First-principles data

According to DFT-LDA, α-MnTe (space group P63/mmc, no. 194) (-4.5% axial strain in the [0001] direction) has a calculated energy gap of 0.00 eV. Experiment gives unstrained MnTe (P63/mmc) a band gap of 1.3 eV (approximate). At the HSE06@PBE level, BN (space group P-6m2, no. 187) (-3% axial strain in the [11-20] direction) shows a calculated energy gap of 5.61 eV. Measurements on unstrained BN (P-6m2) find an optical gap of 6.04 eV (deep-UV cryogenic micro-photoluminescence of the exciton). According to DFT (r2SCAN), BiTaO4 (space group I41/a) has a calculated energy gap of 3.79 eV. When BiTaO4 (phase not stated) is measured, the band gap is 2.7 eV. According to DFT (PBE), ScCu2InO4 (space group P312, no. 149) has a calculated energy gap of 1.19 eV. According to HSE06@PBE, Si3As3N (space group P63/m) has a calculated energy gap of 0.83 eV. According to hybrid DFT (HSE06), ordered Hf0.5Ti0.5O2 (space group P-4m2, no. 115) (using the HfZrO4 cell parameters) has a calculated energy gap of 3.53 eV. In the lab, Hf0.5Ti0.5O2 (orthorhombic, Pbcn) shows an optical gap of 3.42 eV (film, annealed, indirect allowed transition, XPS Hf:Ti 0.38:0.62, optical absorption). At the GW (G0W0@PBE) level, MgGeN2 (space group P3m1, no. 156) ((0001) plane strained biaxially by +0.5%) shows a calculated energy gap of 1.22 eV. As measured, MgGeN2 (Pna21) has a band gap of 4.28 eV (film, optical transmittance). At the DFT-LDA level, RbLiMgF4 (space group P4/mmm) shows a calculated energy gap of 5.34 eV. At the DFT (PBE) level, ordered Ba0.5Ca0.5HfO3 (space group I4mm, no. 107) shows a calculated energy gap of 3.68 eV. At the revPBE+SOC level, Ta3AlC2 (space group P63/mmc) shows a calculated energy gap of 0.00 eV. At the hybrid DFT (HSE06) level, bronze-phase TiO2 (under an applied pressure of 2 GPa) shows a calculated energy gap of 4.33 eV. Measurements on TiO2 (TiO2 (B), C2/m) find a band gap of 3.0 eV (n-type). According to DFT-LDA, Sn5Cd3O8 (space group Cm, no. 8) has a calculated energy gap of 0.33 eV. According to DFT (r2SCAN), Co2PtPd (space group Pmmm) (no spin) has a calculated energy gap of 0.00 eV. According to RPBE+D3(BJ), BiSb3S2Te4 (space group R3m) (-2.4% biaxial strain in the (001) plane) has a calculated energy gap of 0.00 eV. At the HSE06@PBE level, ordered Hf0.25Zr0.75S2 (space group P-4m2, no. 115) shows a calculated energy gap of 1.94 eV. At the PBE0@PBE level, CsLiSnN2 (space group P-4m2, no. 115) ((001) plane strained biaxially by +1%) shows a calculated energy gap of 2.10 eV. According to DFT (r2SCAN), ordered BaZr0.5Hf0.5O3 (space group P4/mmm, no. 123) has a calculated energy gap of 3.75 eV. According to mBJ, ordered AlAs0.4Sb0.6 (space group I-4m2, no. 119) ((001) plane strained biaxially by +0.5%) has a calculated energy gap of 1.45 eV. At the DFT (PBEsol) level, ordered CuGa0.5In0.5Se2 (space group I-4, no. 82) ((001) in-plane biaxial strain of +2.4%, no out-of-plane cell relaxation) shows a calculated energy gap of 0.00 eV. At the DFT (PBE) level, HfZrMo4N6 (space group P3m1) (+0.8% biaxial strain in the (0001) plane) shows a calculated energy gap of 0.00 eV. At the LAK level, YNbAs2Cl2 (space group P-6m2, no. 187) shows a calculated energy gap of 0.00 eV. According to PBE0, Sc2InGaSiO8 (space group Cm, no. 8) has a calculated energy gap of 5.43 eV. According to PBE0@PBE, Sb2S3 (space group P61, no. 169) (under an applied pressure of 2 GPa) has a calculated energy gap of 2.12 eV. Experiment gives Sb2S3 (orthorhombic, Pnma) at ambient pressure a band gap of 1.7 eV (300 K). According to DFT-LDA, Ba3In2O6 (space group I4/mmm, no. 139) (+1.2% axial strain in the [001] direction) has a calculated energy gap of 0.95 eV. As measured, unstrained Ba3In2O6 (tetragonal, I4/mmm) has a band gap of 2.8 eV (powder).